NaBO2 (P21/c); DFT (r2SCAN); magnetization M: 0.00 μB per atom
BaPt2O4 (Pnma), temperature: 300; Boltzmann equation in r²SCAN; direction-averaged lattice contribution to the thermal conductivity at 300 K from Boltzmann transport theory at the r2SCAN level: 10.65 W m-1 K-1; lattice thermal conductivity along the least conductive direction at 300 K (r2SCAN): 3.69 W m-1 K-1; κ_L,max/κ_L,min (r2SCAN, 300 K): 5.6; mean fractional phonon linewidth ⟨Γ/ω⟩ at T = 300 K from r²SCAN: 0.7 %; off-diagonal fraction κ_OD/κ_L at 300 K (BTE, r2SCAN): 2 %
CaPt4Ge12 (Im-3); DFT (r2SCAN); ΔH_f: -0.32 eV/atom
Mn2SbBr (R-3m); r²SCAN+rVV10; hole effective mass in the heaviest direction: 3.28 m_e; splitting between the top two valence bands at the VBM: 0.00 eV; closest approach in energy of the next band to the lowest conduction band in the vicinity of the CBM: 0.49 eV; closest approach in energy of the top valence band to the next lower band around the VBM: 0.00 eV
TiGe2O6 (R3), no spin; r²SCAN+rVV10; mass density: 5.16 g cm⁻³; atomisation energy per atom: 5.61 eV/atom
LaCuOS (P4/nmm); DFT (r2SCAN); average volume per atom: 16.9 A^3/atom; vs measured: volume 17.00 Å³/atom (diffraction)
CaMgGe2O6 (R3); DFT (r2SCAN); hole effective mass in the heaviest direction: 9.23 m_e; splitting between the top two valence bands at the VBM: 0.31 eV; closest approach in energy of the next band to the lowest conduction band in the vicinity of the CBM: 2.90 eV; closest approach in energy of the top valence band to the next lower band around the VBM: 0.07 eV; magnitude of the exchange splitting of the conduction band edge: 0.00 eV; abs(E_v↑ − E_v↓): 0.00 eV
Cs2Al[B(OH)4](OH)4 (P4/n); hybrid DFT (HSE06); theoretical bandgap: 6.44 eV
LiNi2P2 (I4/mmm); DFT (r2SCAN); bulk resistivity at room temperature: 20.9 μΩ cm
BaGa3SCl3 (Pm-3m); DFT (r2SCAN); E_g^dir (r2SCAN starting bands): 0.77 eV
Mg2CoH5 (I4mm); hybrid DFT (HSE06); theoretical E_g^dir: 2.65 eV
rock-salt InP (Fm-3m); DFT (r2SCAN); magnetization M: 0.00 μB per atom
KInBr2 (R-3m); r²SCAN+rVV10; average volume per atom: 35.4 A^3/atom
Pb2Bi2HgTe5 (P-3m1); r²SCAN+rVV10; theoretical bandgap: 0.45 eV
Mn2SeS (P-6m2); DFT (r2SCAN); electron density-of-states effective mass: 2.24 m_e; effective electron mass m_n* in the direction of lowest mass: 0.62 m_e; electron effective mass in the heaviest direction: 2.54 m_e; energy separation to the next conduction band at the CBM: 1.53 eV; hole density-of-states effective mass: 0.81 m_e; m_h* along the lightest direction: 0.35 m_e
SrNi2Sb2 (I4/mmm); r²SCAN+rVV10; average volume per atom: 20.9 A^3/atom
AgScTe2 (R-3m); r²SCAN+rVV10; mass density: 6.41 g cm⁻³; decomposition energy ΔE_d (compound minus competing phases): 62 meV atom⁻¹; atomisation energy per atom: 3.97 eV/atom
RbTe (Pbam); an independent-particle absorption spectrum (r²SCAN, shifted to HSE06's gap); electronic contribution to the relative permittivity at the independent-particle level: 5.35; spread of the absorption onset energy E_onset between polarisations: 1.08 eV; theoretical energy of the absorption threshold above the fundamental gap: 0.59 eV
NbFe2B4 (Immm); DFT (r2SCAN); largest local moment: 2.01 μB; spontaneous magnetization: 0.00 T; absolute DOS spin polarization at E_F: 0.0 %; energetic preference for ferromagnetism over the lowest-lying alternative ordering: -53 meV per magnetic atom
NiSi (Pmmn); PET-MAD, harmonic (on a structure that the potential relaxed and DFT didn't); lowest Γ-point optical phonon frequency from a machine-learned potential (negative if imaginary): 181 cm⁻¹; ML-potential frequency of the top Gamma-point phonon excluding the LO shift: 426 cm⁻¹; lowest vibrational wavenumber among modes that double the unit cell (machine-learned force field, negative when imaginary): 45 cm⁻¹; imaginary soft-mode frequency from an ML potential (most negative value, 0 if none): 0 cm⁻¹; MLIP maximum phonon frequency: 426 cm⁻¹; average phonon frequency from a machine-learning interatomic potential: 247 cm⁻¹; vs measured: NiSi (Pnma): highest zone-centre phonon 398 cm⁻¹ (film, Raman scattering at room temperature)
CsSrI3 (Cmcm); hybrid DFT (HSE06); theoretical bandgap: 4.77 eV
CaIn2P2 (R-3m); DFT (r2SCAN); ΔH_f: -0.78 eV/atom
K3Ta(O2)4 (I-42m); DFT (r2SCAN); magnetization M: 0.00 μB per atom
defect chalcopyrite CdIn2Te4 (I-4); DFT (r2SCAN); ΔH_f: -0.51 eV/atom
Li3Al3(BO3)4 (I-43d); DFT (PBEsol); average volume per atom: 12.5 A^3/atom
CuTa2Se5 (Cmcm); r²SCAN+rVV10; magnetization M: 0.00 μB per atom
Sr2Pt10H (Cmmm); r²SCAN+rVV10; average volume per atom: 17.3 A^3/atom
KScTe2 (R-3m); DFT (PBEsol) (remark: without LO-TO splitting); maximum zone-center phonon frequency (no LO-TO splitting): 237 cm⁻¹
RbKCoH5 (Imma); DFT (r2SCAN); average volume per atom: 15.2 A^3/atom
BeTe (P6_3mc); PBEsol, with HSE06's band energies; τ_m (holes): 160 fs; hole mobility μ_h along the most favorable axis, calculated with full matrix elements: 750 cm² V⁻¹ s⁻¹; m*_DOS,h (HSE06 bands): 0.42 m_e; hole mobility parallel to the c axis of a uniaxial crystal: 360 cm² V⁻¹ s⁻¹; p-type Seebeck coefficient magnitude predicted by that model for 10¹⁸ carriers/cm³: 340 μV/K; product of the hole mobility and the 3/2 power of the relative DOS effective mass: 170 cm² V⁻¹ s⁻¹
delafossite CuInO2 (R-3m); r²SCAN+rVV10 with independent particles and HSE06's gap, at 589 nm; Δn at 589 nm (for hν < direct E_g): 0.202; refractive index at 589 nm (for photon energies below the direct gap): 2.15
Na2BeF4 (I4/m); DFT (r2SCAN); magnetization M: 0.00 μB per atom